Computed values

r2SCAN meta-GGA predicts that Heusler FeCo2Ge has a V/N of 12 A^3/atom.
DFT-LDA predicts that FeNi2S4 [C2/m, #12] has a V/N of 13 A^3/atom. In experiments on FeNi2S4 (Fd-3m), the volume is 15.14 Å³/atom (diffraction).
HSE06 hybrid DFT predicts that Sc2CoAlGe [C2/m] has a V/N of 17 A^3/atom.
rVV10 gives C6H4BrNO [P21, #4] (under 8 GPa) a V/N of 9 A^3/atom. Experiment gives C6H4BrNO (P21) at ambient pressure a volume of 11.84 Å³/atom (100 K, diffraction).
HSE06+D3 predicts that C6H3I2NSe3 [P-1, #2] (uniaxial [010] strain of +1.5%) has a V/N of 20 A^3/atom.
r2SCAN meta-GGA gives Ru3Mo4 [I4/mmm, #139] a V/N of 15 A^3/atom.
GGA-PBEsol predicts that Al5NAs2Sb2 [Cm] (at 2 GPa) has a V/N of 22 A^3/atom.
r2SCAN meta-GGA gives Ni2BiSbO8 [Imm2, #44] a V/N of 11 A^3/atom.
DFT-LDA predicts that zinc-blende Si0.5Ge0.5 (uniaxial [001] strain of -1.2%) has a V/N of 21 A^3/atom.
GGA-PBEsol predicts that MgPb3Se2Te2 [R3m, #160] (-3% isotropic strain within the (10-10) plane) has a V/N of 28 A^3/atom.
rev-vdW-DF2 predicts that C2H6N4Se2 [P21/c, #14] (under 4.5 GPa) (remark: doubtful: it relaxed to a cell whose proportions differ from the given one's by over 8%) has a V/N of 10 A^3/atom.
GGA-PBEsol predicts that Ba4Zn6TlSiSn8 [I-42m, #121] has a V/N of 26 A^3/atom.
PET-OMat-S (machine-learned potential) predicts that In3Ga2BSb6 [P3m1, #156] has a V/N of 31 A^3/atom.
rev-vdW-DF2 predicts that Hf2PtS6 [R-3, #148] has a V/N of 21 A^3/atom.
GGA-PBEsol gives Fe5In [P-3m1] a V/N of 12 A^3/atom.
r2SCAN meta-GGA gives Ti3Ni2AgAl15 [Cm, #8] a V/N of 16 A^3/atom.
r2SCAN meta-GGA predicts that CsK2RhO2 [I4/mmm, #139] (+2% isotropic strain within the (001) plane) has a V/N of 24 A^3/atom.
rVV10 gives PdIrNi2Ge2 [P-6m2] a V/N of 14 A^3/atom.
r2SCAN meta-GGA predicts that ScTa2Sn4 [I4/mmm, #139] has a V/N of 22 A^3/atom.
r2SCAN meta-GGA gives HgTl2PbBr4 [C2/m, #12] (-1% isotropic strain within the (100) plane) a V/N of 34 A^3/atom.
DFT-LDA gives tetrachloromethane (CCl4) [I-42m, #121] a V/N of 21 A^3/atom.
GGA-PBEsol predicts that TlCaF3 [Pm-3m] (remark: doubtful: two programs disagree under PBEsol) has a V/N of 17 A^3/atom.
r2SCAN meta-GGA gives Fe5Co4Si3 [Imm2, #44] a V/N of 11 A^3/atom.
EAM (force field) predicts that AuCu2Al [P4/mmm, #123] has a V/N of 15 A^3/atom.